r2SCAN+U gives NaCuO2 [Fd-3m] a site magnetic moment (max.) of 0.95 μB, a magnetisation μ0M of 0.59 T and an energy change from FM to the most stable non-FM ordering of 31 meV per magnetic atom.
hybrid DFT (HSE06) gives Bi6IrO12 [R-3] a theoretical smallest direct gap of 1.11 eV.
r2SCAN+rVV10 predicts that CdI2-type SiS2 [P-3m1] has a formation enthalpy of -0.65 eV atom⁻¹. When SiS2 (Ibam) is measured, the formation enthalpy is -250.6 kJ/mol (298 K).
DFT (r2SCAN) predicts that Be5SiB2C [I-4m2] has a V/N of 8.0 A^3/atom.
DFT (r2SCAN) gives GdSc3O6 [Pbca] a crystallographic density Dx of 5.24 g/cm³, an energy above the lowest-energy combination of other phases of 27 meV per atom and a cohesive energy of 7.12 eV atom⁻¹.
r2SCAN+rVV10 predicts that Cr2Mo2Te5 [P-1] has a formation enthalpy of -0.34 eV atom⁻¹.
HSE06+TS (on r2SCAN+rVV10's structures, with its gain from restacking) predicts that HfS2 [P63/mmc] (scheme: MBD-FI, parts: layers) has an exfoliation energy from HSE06 with the Tkatchenko–Scheffler correction of 27.7 meV/Å².
DFT (r2SCAN) predicts that Ni2P [P-62m] has a V/N of 10.9 A^3/atom. Experimentally, it has a volume of 11.17 Å³/atom (diffraction).
DFT (r2SCAN) gives Fe3CoB3 [Pmc21] (remark: the magnetic order is undecided) a site magnetic moment (max.) of 2.67 μB, a magnetisation μ0M of 1.45 T, a spin polarization ratio at the Fermi energy (absolute value) of 31 % and an energy change from FM to the most stable non-FM ordering of 0.0 meV per magnetic atom.
DFT (r2SCAN) gives Mg6Bi3As [Ia-3] a net magnetic moment μ of 0.00 μ_B/atom.
DFT (r2SCAN) gives Au4MoO4 [P-42m] a net magnetic moment μ of 0.00 μ_B/atom.
DFT (r2SCAN) predicts that Sr5PtC2S2 [Cmcm] has a crystallographic density Dx of 4.34 g/cm³, an energy above the lowest-energy combination of other phases of 129 meV per atom, a cohesive energy of 4.70 eV atom⁻¹ and a total DOS at the Fermi energy of 0.23 per eV per atom.
r2SCAN+rVV10 gives YSn2TaN4 [C2/c] a V/N of 18.6 A^3/atom.
DFT (r2SCAN) gives Pd5B [P21/c] a formation enthalpy of -0.23 eV atom⁻¹.
DFT (r2SCAN) gives NbCr4C3 [R-3m] a theoretical electronic band gap of 0.00 eV.
r2SCAN+rVV10 gives LaHfSbO6 [P312] a theoretical smallest direct gap of 4.13 eV.
DFT (r2SCAN) predicts that Tm3B49C7 [P1] has a V/N of 7.6 A^3/atom.
r2SCAN+rVV10 gives MgSiO2(CO3) [Pc] a formation enthalpy of -2.47 eV atom⁻¹.
DFT (r2SCAN) gives Ru2B3(11-28) [P63/mmc] a surface energy σ of 3.06 J/m^2.
DFT (r2SCAN) predicts that the (100) surface of Ca6Mg3Al [P21/m] has a surface energy σ of 0.66 J/m^2.
DFT (r2SCAN) predicts that YMo2N3 [P21/c] has a V/N of 12.2 A^3/atom.
a fit to the RPA's screening (on r2SCAN's bands) gives KClO3 [P3m1] an inverse screening length μ of 1.40 Å⁻¹.
r2SCAN+rVV10 predicts that CaBi2TeSe3 [R3m] has a crystallographic density Dx of 6.57 g/cm³, an energy above the lowest-energy combination of other phases of 23 meV per atom and a cohesive energy of 3.48 eV atom⁻¹.
DFT (r2SCAN) predicts that SrCu2Sn2Bi4 [P21/m] has a crystallographic density Dx of 8.49 g/cm³, an energy above the lowest-energy combination of other phases of 45 meV per atom, a cohesive energy of 2.99 eV atom⁻¹ and a total DOS at the Fermi energy of 0.27 per eV per atom.